DFT results

Ca2Cd3Se4Te (Cm) was studied in HSE06, where its cell volume per atom equals 25.5 Å³ per atom. Within GGA-PBEsol, Sn₃SiGe₄ (Amm2, #38) is found to have a cell volume per atom of 26.8 Å³ per atom. Within HSE06, Cd₄STe₃ (P3m1, #156) is found to have a cell volume per atom of 32.8 Å³ per atom. SrBaTe₂ (P4/mmm, #123) (+1% [001] uniaxial strain) was studied in r²SCAN, where its cell volume per atom equals 41.4 Å³ per atom. NaNCO (R3m, #160) was studied in GGA-PBEsol, where its cell volume per atom equals 14.3 Å³ per atom. Experiment gives NaNCO (R3m) a volume of 13.93 Å³/atom (diffraction). Within MACE-MPA-0 (machine-learned potential), NiPt₂Ba (R3̄m, #166) is found to have a cell volume per atom of 23.5 Å³ per atom. Within vdW-DF2, RbK₃Ge₂As₄ (Cm, #8) is found to have a cell volume per atom of 34.4 Å³ per atom. Within LDA, Ga2Sb4N3As3 (Pmm2) is found to have a cell volume per atom of 19.4 Å³ per atom. Within PET-OMat-S (machine-learned potential), CoFe₂Ge (P4/mmm, #123) ((100)-plane biaxial strain: +0.5%) is found to have a cell volume per atom of 11.9 Å³ per atom. Within r²SCAN, Li₂Na₂Cs₄TeSe₃ (Fmm2, #42) is found to have a cell volume per atom of 33.4 Å³ per atom. In₅N₃P₂ (R3̄m, #166) was studied in HSE06, where its cell volume per atom equals 15.5 Å³ per atom. AuPt (P3̄m1, #164) was studied in BEEF-vdW, where its cell volume per atom equals 17.2 Å³ per atom. PdO₂ (P6₃mc, #186) was studied in PET-OMat-S+D3(BJ) (machine-learned potential), where its cell volume per atom equals 11.5 Å³ per atom. Sb2O3 (Pccn) was studied in MACE-MPA-0 (machine-learned potential), where its cell volume per atom equals 18.8 Å³ per atom. In experiments on it, the volume is 16.56 Å³/atom (diffraction). Within GGA-PBEsol, AgKSe (P4/nmm, #129) is found to have a cell volume per atom of 25.1 Å³ per atom. As measured, it has a volume of 25.84 Å³/atom (diffraction). Within r2SCAN+SOC, Au₂InSb (Pm, #6) (+1.5% [010] uniaxial strain) is found to have a cell volume per atom of 21.9 Å³ per atom. Within r²SCAN, Al₂RuTi (P6̄m2, #187) is found to have a cell volume per atom of 15.2 Å³ per atom. Within HSE12s, Ru₂LaSi₂N (I4/mmm, #139) is found to have a cell volume per atom of 15.7 Å³ per atom. Within SevenNet-l3i5 (machine-learned potential), Pt₄Ir (I4/m, #87) is found to have a cell volume per atom of 15.4 Å³ per atom. Ti4WMo3C4 (R3m) was studied in GGA-PBEsol, where its cell volume per atom equals 12.4 Å³ per atom. Within LDA, CsHF (C2/m, #12) (remark: doubtful: it relaxed to a cell whose proportions differ from the given one's by over 8%) is found to have a cell volume per atom of 20.1 Å³ per atom. Within r2SCAN+rVV10, Al₂Cu₃Ni₂ (C2/m, #12) is found to have a cell volume per atom of 11.6 Å³ per atom. RbHI₂ (I4/mcm, #140) was studied in MACE-MPA-0 (machine-learned potential), where its cell volume per atom equals 39.6 Å³ per atom. Within LDA, Al₂PAs (R3̄m, #166) is found to have a cell volume per atom of 16.7 Å³ per atom.